compound & symmetry & system & functional & remark & highest phonon wavenumber at q = 0 (without LO–TO splitting) [cm-1] & experiment \\
\hline
SnGaZnAs$_3$ & Imm2, No. 44 & - & PET-OMAD-S (machine-learned potential) & without LO-TO splitting & 251 & - \\
Mo$_5$Zr$_3$ & Im-3m, No. 229 & - & GGA-PBEsol & without LO-TO splitting & 234 & - \\
B$_2$PN & Amm2, No. 38 & - & LDA & without LO-TO splitting & 1278 & - \\
MnHfO$_4$ & P2$_1$/c, No. 14 & - & MACE-MPA-0 (machine-learned potential) & without LO-TO splitting & 737 & - \\
TiSc$_2$SbO$_6$ & R3, No. 146 & - & MACE-MPA-0 (machine-learned potential) & without LO-TO splitting & 569 & - \\
ZrPo & P6$_3$/mmc, No. 194 & - & HSE06 & without LO-TO splitting & 186 & - \\
Mo$_3$Nb$_2$N$_5$ & P-6m2, No. 187 & - & PET-OMat-S (machine-learned potential) & without LO-TO splitting & 593 & - \\
InRu$_2$Pa & Fm-3m, No. 225 & -0.8% biaxial strain in the (001) plane & PET-MAD-S 1.6 (machine-learned potential) & without LO-TO splitting & 168 & - \\
hcp magnesium & - & +3% biaxial strain in the (0001) plane, other dimensions held & EAM (force field) & without LO-TO splitting & 301 & unstrained Mg (hcp, P63/mmc): highest zone-centre phonon = 7.23 THz, or 241 cm⁻¹ (290 K, Γ3+ mode, from force-constant fit to measured phonon data) \\
NbTi$_5$ & P6/mmm, No. 191 & - & MACE-MPA-0 (machine-learned potential) & without LO-TO splitting & 212 & - \\
NiBa$_2$I & P2$_1$/m, No. 11 & - & PET-OMat-S (machine-learned potential) & without LO-TO splitting & 196 & - \\
ScAuSn & Pnma & - & PET-MAD-S 1.6 (machine-learned potential) & without LO-TO splitting & 208 & - \\
CoPd$_2$Ni & I4/mmm, No. 139 & - & PET-OMat-S (machine-learned potential) & without LO-TO splitting & 227 & - \\
Zn3Hg3Se5Te & C2/m & - & PET-MAD-S 1.6 (machine-learned potential) & without LO-TO splitting & 202 & - \\
AgCd & Pm-3m & +0.75% biaxial strain in the (001) plane & r²SCAN & without LO-TO splitting & 129 & - \\
SiHBr$_3$ & P6$_3$, No. 173 & - & MACE-MPA-0+D3(BJ) (machine-learned potential) & without LO-TO splitting & 2320 & - \\
Ru3CuAl6 & P3m1 & - & MACE-MPA-0 (machine-learned potential) & without LO-TO splitting & 355 & - \\
Ag$_2$Nb & Immm, No. 71 & - & GGA-PBEsol & without LO-TO splitting & 181 & - \\
RuRhNiCo & Cmm2 & - & PET-OMat-S (machine-learned potential) & without LO-TO splitting & 247 & - \\
ε-iron monosilicide & P2$_1$3, No. 198 & at 8 GPa & LDA & without LO-TO splitting & 517 & FeSi (cubic B20, P213) at ambient pressure: highest zone-centre phonon = 454 cm⁻¹ (single crystal, 4 K, far-infrared reflectivity) \\
AlB4P5 & Imm2 & - & MACE-MPA-0 (machine-learned potential) & without LO-TO splitting & 505 & - \\
NbU$_2$ & P6/mmm, No. 191 & - & GGA-PBEsol & without LO-TO splitting & 193 & - \\
Pd$_3$Ni$_4$Co & Cmmm, No. 65 & - & EAM (force field) & without LO-TO splitting & 266 & - \\
Pt$_6$VNb & P4/mmm, No. 123 & - & MACE-MPA-0 (machine-learned potential) & without LO-TO splitting & 231 & - \\
uranium trialuminide & Pm-3m, No. 221 & +0.75% uniaxial strain along [001] & HSE06 & not the ground state; doubtful; without LO-TO splitting & 265 & - \\
copper selenophosphate & I-42m, No. 121 & - & PET-OMAD-S (machine-learned potential) & without LO-TO splitting & 352 & - \\
C$_6$H$_4$S$_4$ & P2$_1$/c, No. 14 & at 1.5 GPa & rVV10 & without LO-TO splitting & 3151 & - \\
B$_5$Al$_3$N$_4$As$_4$ & R3m, No. 160 & - & PET-OMAD-S (machine-learned potential) & without LO-TO splitting & 1137 & - \\
Ga$_4$Al$_2$As$_3$Bi$_3$ & P3m1, No. 156 & - & PET-OMAD-S (machine-learned potential) & without LO-TO splitting & 302 & - \\
Zr$_5$Se$_4$ & I4/m, No. 87 & - & MACE-MPA-0 (machine-learned potential) & without LO-TO splitting & 193 & - \\
WNbS$_2$Se$_2$ & P-3m1, No. 164 & - & rVV10 & without LO-TO splitting & 386 & - \\
ordered NaZnGe$_{0.5}$Sn$_{0.5}$ & P-6m2, No. 187 & - & PET-OMat-S (machine-learned potential) & without LO-TO splitting & 202 & - \\